First-principles data

When neutral V<sub>Si</sub> in SiGe (Pmma) (-1.2% biaxial strain in the (100) plane (cubic {110}), 32-atom supercell, Si-rich conditions) is calculated with LDA (remark: doubtful: it includes the strain energy of another functional's geometry), the E<sub>f</sub> is 3.63 eV. When a (001) slab of rock-salt ScN (t<sub>film</sub> = 6.8 Å) is calculated with GGA-PBEsol (remark: doubtful: it includes the strain energy of another functional's geometry), the surface energy is 1.39 J/m^2. When Nb substituting for Ge (5-fold site) in GeO2 (C2/m) (1 in 12) is calculated with RPBE (remark: doubtful: it includes the strain energy of another functional's geometry), the ΔE<sub>sub</sub> is -3.05 eV. We ran rev-vdW-DF2 on the (10-11) surface of AlCu (R-3m) (4.8 Å film) and found that its workfunction is 4.71 eV. When the (010) surface of SiGe2N4 (P21/m) (4.5 Å film) is calculated with GGA-PBEsol, the theoretical energy band gap is 0.53 eV. When a (10-10) slab of hexagonal Pd<sub>2</sub>Ge (t<sub>film</sub> = 5.8 Å) is calculated with GGA-PBEsol, the workfunction is 4.74 eV. When Ge<sub>B</sub> (site 3 of 3) in Al<sub>2</sub>B<sub>3</sub>P<sub>5</sub> (Cm) (substituted fraction x = 1/9) is calculated with SevenNet-l3i5+D3(BJ) (machine-learned potential), the ΔE<sub>sub</sub> is 0.20 eV. When a slab cut parallel to the (11-20) plane of Bi (thickness ≈ 12 Å, Sn substituted for the outermost Bi) is calculated with GGA-PBEsol, the workfunction is 4.02 eV. We ran MACE-MPA-0 (machine-learned potential) on NiZnAl<sub>4</sub> (I422) and found that its elastic stiffness coefficient c<sub>44</sub> is 35.54 GPa. When a neutral Se-on-W antisite in WMoS2Se2 (P3m1) (24-atom cell) is calculated with GFN1-xTB (tight binding) (remark: doubtful), the theoretical largest energy gap near the Fermi level is 0.320 eV. Measurements on WMoS2Se2 (alloy, P63/mmc) find an optical gap of 1.74 eV (nanostructure, UV-Vis absorbance). We ran GGA-PBEsol on Ga<sub>6</sub>As<sub>2</sub>SbP<sub>3</sub> (Cm) and found that its density ρ is 4.878 g/cm3, its avg. NN distance r<sub>NN</sub> is 2.392 angstrom, its cell length a is 20.59 angstrom, its unit cell dimension b is 3.964 angstrom, its lattice parameter c is 6.531 angstrom and its angle β between the conventional lattice vectors a and c is 90.03 degrees. When a (10-10) slab of Cd<sub>3</sub>MgZn<sub>2</sub>O<sub>6</sub> (P31m) (t<sub>film</sub> = 10.1 Å) is calculated with r²SCAN, the avg. NN distance r<sub>NN</sub> is 1.984 angstrom, the film thickness (nucleus to nucleus) is 8.880 angstrom and the minimum atomic pair distance r<sub>min</sub> is 1.863 angstrom. When Si<sub>N</sub> (next to 3 Al and 1 In) in InAlN<sub>2</sub> (P3m1) (+1.6% biaxial strain in the (0001) plane (indexed on the ordered cell), 5.56% Si doping) is calculated with GGA-PBEsol, the cell length a is 3.360 angstrom, the lattice parameter c is 5.506 angstrom, the mean dopant-site bond length (CN = 4) is 2.389 angstrom and the relative change in volume per atom is 2.021 %. When a freestanding sheet of BiSbS<sub>3</sub> (C2/m) (1L) is calculated with PBE+D3(BJ), the cleavage energy is 0.34 J/m^2. When a (110) slab of NaCl-type CdSe (t<sub>film</sub> = 12.0 Å) is calculated with GGA-PBEsol, the DOS near E<sub>F</sub> (about ±0.2 eV) is 0.139 states/eV per atom. We ran r²SCAN+D4 on a freestanding sheet of rhombohedral Sb<sub>2</sub>Se<sub>3</sub> (R-3m) (2L) and found that its CBM depth below vacuum is 4.86 eV. As measured, Sb2Se3 (Pnma) has an electron affinity of 4.15 eV.